Calculations on CsNbB2O6 (Pmn21) with PBE+D3 yield a calculated energy gap of 3.34 eV. Calculations on B4C (Cm) with vdW-DF2 yield a ΔHf of -0.13 eV per atom. Experiment gives B4C (R-3m) a formation enthalpy of -72 kJ/mol. With r2SCAN+D3, we obtain for KInS2 (C2/c) a unit-cell edge length a of 10.994 Å, a b of 10.992 Å, a lattice parameter c of 14.983 Å and a β of 101.72 degrees. Calculations on orthorhombic PdS2 with HSE06+D3 yield a V/N of 18.4 A^3/atom. Experiment gives it a volume of 18.99 Å³/atom (diffraction). With rVV10, we obtain for Nd10OSe14 (I41/acd) a V/N of 26.5 A^3/atom. Experiment gives it a volume of 25.10 Å³/atom (293 K, diffraction). With r2SCAN, we obtain for NaCl-type HoN a V/N of 14.3 A^3/atom. As measured, it has a volume of 14.47 Å³/atom (diffraction). Calculations on vacancy-ordered double perovskite Cs2TeBr6 with PBEsol yield a ΔHf of -1.10 eV per atom. Calculations on LaCu2 (P6/mmm) with optB88-vdW yield a ΔHf of -0.28 eV per atom.